Computed values

Crystal & Space group & System & experiment & Functional & Cell volume per atom [Å³/atom] \\
\hline
orthorhombic nitrosyl fluoride (NOF) & P2_12_12_1, orthorhombic & - & - & LDA & 12.7 \\
orthorhombic gallium aluminum phosphide (GaAl2P3) & Imm2, orthorhombic & - & - & PBEsol & 20.4 \\
wurtzite GaP & P63mc & at 1.5 GPa & GaP (F-43m) at ambient pressure: volume = 20.24 Å³/atom (diffraction) & PBEsol & 19.7 \\
orthorhombic intermetallic ScHf4Ti & Amm2, orthorhombic & (100) in-plane biaxial strain of -1.2% & - & PBEsol & 20.6 \\